LDA run on ω-titanium finished: volume per atom = 15.9 A^3/atom; vs measured: Ti (P63/mmc): volume 17.66 Å³/atom (diffraction)
SevenNet-0 (machine-learned potential) run on La5YO9 [R3] finished: bulk modulus K = 111 GPa
PBE+D3(BJ) run on titanium disulphide (TiS2) [P63mc, no. 186] finished: crystal density = 3.357 g/cm³, mean nearest-neighbor separation = 2.408 Å, a = 3.359 Å, unit-cell parameter c = 11.34 Å, mean distance between the titanium site and the 6 closest atoms = 2.409 Å; vs measured: TiS2 (hexagonal, P-3m1): density 3.22 g/cm³
GW (G0W0 from PBE) run on In2AlAs3 [P3m1, no. 156], [1-100] axis strained uniaxially by -2% finished: calculated band-gap energy = 0.75 eV
PBE run on bcc Fe [Im-3m] finished: a = 2.832 Å, crystal density = 8.165 g/cm³, mean nearest-neighbor separation = 2.453 Å; vs measured: a = 2.867 Å (α, bcc), density 7.87 g/cm³ (α)
PBE+rVV10L run on RuZrMo4N6 [P3m1, no. 156], [1-100] axis strained uniaxially by +1% finished: calculated band-gap energy = 0.00 eV
SCAN run on 2H-carborundum [P63mc, no. 186], under +1.5% shear between [1-100] and [0001] finished: electron effective mass m* = 0.35 mₑ; vs measured: unstrained SiC (α, P63mc): electron mass 0.62 m_e (weighted average over directions)
SevenNet-l3i5 (machine-learned potential) run on lithium metaniobate (LiNbO3) [C2/m, no. 12] finished: formation energy from the elements = -2.44 eV per atom; vs measured: LiNbO3 (hexagonal, R3c): formation enthalpy -2.8299 eV/atom (298 K)
PBE run on V2ReRu [Fm-3m, no. 225], with the lattice vectors of Ta2ReRu (remark: doubtful) finished: total magnetic moment per atom = 0.04 μB/atom
PBE0 run on NaLaZr2O6 [P4/mmm, no. 123], pressure: 12 GPa finished: calculated band-gap energy = 5.54 eV
CHGNet 0.3.0 (machine-learned potential) run on Sr2ZrTiO6 [Amm2, no. 38] finished: volume per atom = 13.8 A^3/atom
MS2 run on dipraseodymium trioxide (Pr2O3) [P-3m1, no. 164], [0001] axis strained uniaxially by +0.5% finished: maximum spin magnetic moment on a single atom = 1.886 μ_B